First-principles data

Within r2SCAN with independent particles and HSE06's gap, Cu2MgGeTe3S in Cm is found to have a variation of the optical absorption onset with polarisation of 0.08 eV, an ion-clamped dielectric constant within the independent-particle approximation (IPA) of 9.69, a photovoltaic efficiency limit for an absorber thickness of 30 nm of 13.6 % and an absorption coefficient at 589 nm of 26.44 per μm.

Within r2SCAN+rVV10 with independent particles and HSE06's gap, Ca2HgZnS4 in I-42m is found to have a variation of the optical absorption onset with polarisation of 0.01 eV, an ion-clamped dielectric constant within the independent-particle approximation (IPA) of 4.90, a photovoltaic efficiency limit for an absorber thickness of 500 nm of 7.8 % and an absorption coefficient at 589 nm of 0.00 per μm.

MnWO4 in P2/c was studied in r2SCAN+U with independent particles and r2SCAN+U's gap, where its variation of the optical absorption onset with polarisation equals 0.15 eV, its ion-clamped dielectric constant within the independent-particle approximation (IPA) equals 5.53, its absorption coefficient at 589 nm equals 0.00 per μm and its photovoltaic efficiency limit for an absorber thickness of 30 nm equals 4.5 %. Experiment gives it an electronic permittivity of 6.25 (monoclinic wolframite-type, single crystal, along c, 10 K, polarized infrared reflectivity).

α-divanadium pentoxide was studied in r2SCAN+U with independent particles and r2SCAN+U's gap, where its variation of the optical absorption onset with polarisation equals 0.10 eV, its ion-clamped dielectric constant within the independent-particle approximation (IPA) equals 5.67 and its absorption coefficient at 589 nm equals 0.00 per μm. In the lab, it shows an electronic permittivity of 4.

Within r2SCAN with independent particles and HSE06's gap, Na3Mg2SbS6 in C2/m (gap: HSE06, wavelength: 225, thickness: 500) is found to have a variation of the optical absorption onset with polarisation of 0.13 eV, an absorption coefficient at 225 nm of 25.07 per μm, a photovoltaic efficiency limit for an absorber thickness of 500 nm of 13.7 % and an ion-clamped dielectric constant within the independent-particle approximation (IPA) of 5.20.

Ag2CdSiTe3S in Cm was studied in r2SCAN with independent particles and HSE06's gap, where its variation of the optical absorption onset with polarisation equals 0.49 eV, its ion-clamped dielectric constant within the independent-particle approximation (IPA) equals 7.92, its photovoltaic efficiency limit for an absorber thickness of 500 nm equals 25.2 % and its absorption coefficient at 589 nm equals 5.01 per μm.

Within r2SCAN+rVV10 with independent particles and HSE06's gap, Al5As3Se3 in Pmm2 (gap: HSE06, wavelength: 589, thickness: 500) is found to have a variation of the optical absorption onset with polarisation of 0.39 eV, an absorption coefficient at 589 nm of 0.01 per μm, a photovoltaic efficiency limit for an absorber thickness of 500 nm of 3.6 % and an ion-clamped dielectric constant within the independent-particle approximation (IPA) of 6.67.

Within r2SCAN with independent particles and HSEsol's gap, MgHgSe2 in Pmn21 (gap: own, wavelength: 589, thickness: 500) is found to have a variation of the optical absorption onset with polarisation of 0.23 eV, an absorption coefficient at 589 nm of 7.08 per μm, a photovoltaic efficiency limit for an absorber thickness of 500 nm of 29.1 % and an ion-clamped dielectric constant within the independent-particle approximation (IPA) of 6.54.

CuIn2PSe2 in I-4m2 was studied in r2SCAN with independent particles and HSE06's gap, where its variation of the optical absorption onset with polarisation equals 0.05 eV, its ion-clamped dielectric constant within the independent-particle approximation (IPA) equals 8.68, its photovoltaic efficiency limit for an absorber thickness of 500 nm equals 29.9 % and its absorption coefficient at 589 nm equals 7.11 per μm.

Within r2SCAN+rVV10 with independent particles and HSE06's gap, stannous telluride in Pnma (gap: HSE06, wavelength: 589, thickness: 500) is found to have a variation of the optical absorption onset with polarisation of 0.17 eV, an absorption coefficient at 589 nm of 49.42 per μm, a photovoltaic efficiency limit for an absorber thickness of 500 nm of 8.0 % and an ion-clamped dielectric constant within the independent-particle approximation (IPA) of 19.57. In the lab, SnTe (Fm-3m) shows an electronic permittivity of 45.

1:2 ordered perovskite barium calcium niobate (gap: HSE06, wavelength: 589, thickness: 500) was studied in r2SCAN with independent particles and HSE06's gap, where its variation of the optical absorption onset with polarisation equals 0.05 eV, its absorption coefficient at 589 nm equals 0.00 per μm, its photovoltaic efficiency limit for an absorber thickness of 500 nm equals 0.0 %, its ion-clamped dielectric constant within the independent-particle approximation (IPA) equals 4.27 and its Vd equals 30.0.

zinc-blende CdS in F-43m was studied in r2SCAN with independent particles and G0W0's gap, where its variation of the optical absorption onset with polarisation equals 0.00 eV, its ion-clamped dielectric constant within the independent-particle approximation (IPA) equals 5.10 and its absorption coefficient at 589 nm equals 0.00 per μm. When it is measured, the electronic permittivity is 5.27 (zincblende).

chalcopyrite copper aluminium disulphide (gap: HSE06, wavelength: 589, thickness: 500) was studied in r2SCAN with independent particles and HSE06's gap, where its variation of the optical absorption onset with polarisation equals 0.17 eV, its absorption coefficient at 589 nm equals 0.00 per μm, its photovoltaic efficiency limit for an absorber thickness of 500 nm equals 1.9 %, its ion-clamped dielectric constant within the independent-particle approximation (IPA) equals 5.57 and its Vd equals 17.5.

ZnMnFe4O8 in F-43m (gap: HSE06, wavelength: 589, thickness: 500) was studied in r2SCAN+U with independent particles and HSE06's gap, where its variation of the optical absorption onset with polarisation equals 0.00 eV, its absorption coefficient at 589 nm equals 0.29 per μm, its photovoltaic efficiency limit for an absorber thickness of 500 nm equals 14.1 % and its ion-clamped dielectric constant within the independent-particle approximation (IPA) equals 5.04.

Within r2SCAN with independent particles and HSE06's gap, distrontium diborate in P21/c (gap: HSE06, wavelength: 589, thickness: 500) is found to have a variation of the optical absorption onset with polarisation of 0.80 eV, an absorption coefficient at 589 nm of 0.00 per μm, a photovoltaic efficiency limit for an absorber thickness of 500 nm of 0.0 %, an ion-clamped dielectric constant within the independent-particle approximation (IPA) of 2.68 and a Vd of 65.8.

sulvanite-type copper tantalum telluride (gap: own, wavelength: 589, thickness: 500) was studied in r2SCAN with independent particles and HSEsol's gap, where its variation of the optical absorption onset with polarisation equals 0.00 eV, its absorption coefficient at 589 nm equals 0.00 per μm, its photovoltaic efficiency limit for an absorber thickness of 500 nm equals 11.1 % and its ion-clamped dielectric constant within the independent-particle approximation (IPA) equals 8.99.